First-principles data

* La4RuSi5O18 (space group Pm): r2SCAN meta-GGA average volume per atom 14.4 Å^3/atom
* ordered Hg0.25Zn0.75Se (space group Pmn2_1), bismuth at the selenium position (BiSe): r²SCAN+rVV10, against HSE06's band edges defect donor level below the conduction band edge 1.16 eV, acceptor ionization energy 0.91 eV, min(E_T − E_V, E_C − E_T) for the deepest defect level 0.78 eV
* CaZnSi3O8 (space group P-1): HSE06 hybrid DFT formation enthalpy -2.81 eV/atom
* KLaSiS4 (space group P2_1): r2SCAN meta-GGA shear modulus G 13 GPa, tensile modulus 33 GPa
* Fe3CoAl4 (space group I4/mmm), elements: metals: r2SCAN meta-GGA E_form of the lowest-energy stoichiometric antisite pair -0.19 eV
* Au2Ge (001) (space group Pbcn): r2SCAN meta-GGA specific surface energy 0.51 J/m^2
* Zr2Co (space group Fd-3m): r2SCAN meta-GGA formation enthalpy -0.10 eV/atom; vs experiment: Zr2Co (I4/mcm): formation enthalpy = -79.19 kJ/mol (298 K, direct synthesis calorimetry)
* K6Si2O7 (space group P2_1/c): G0W0@r²SCAN computed fundamental band gap from G₀W₀ 6.83 eV
* β-DyAl3: DFT (PBEsol) crystal density 5.39 g/cm³, decomposition energy (negative if stable) -32 meV per atom, DOS at the Fermi level 0.29 per eV per atom; vs experiment: DyAl3 (phase not stated): density = 5.267 g/cm³ (X-ray density)
* NaInSb (001) (space group C2/m): the study of adsorption in HSE06 (starting from r²SCAN's structures) adsorption energy E_ads of CO calculated with the HSE06 hybrid functional -0.14 eV
* La3Re2O10 (space group C2/m): r²SCAN, with faces that a learned potential relaxed and DFT didn't E_form of a 5 nm particle from MLFF-relaxed slabs not re-relaxed in DFT -2.743 eV/atom
* LaMgSi2 (118) (space group I4_1/amd): r2SCAN meta-GGA specific surface energy 1.04 J/m^2
* Ag2GaBS4 (space group I-4): G0W0 with spin-orbit coupling computed energy band gap 2.87 eV
* FePd2Au (space group P4/mmm): OFR2 largest atomic magnetic moment 3.17 Bohr magnetons, magnetisation μ_0M 0.73 T, magnitude of the spin polarization at the Fermi level 55 %, energy gain of the FM state over the most stable alternative spin configuration 7 meV per magnetic atom
* AcMg6Au4 (space group P-6m2): r2SCAN meta-GGA magnetic moment per atom 0.00 μB/atom
* Ba3Pt4Sb4 (100) (space group Immm): r²SCAN+rVV10 specific surface energy 0.63 J/m^2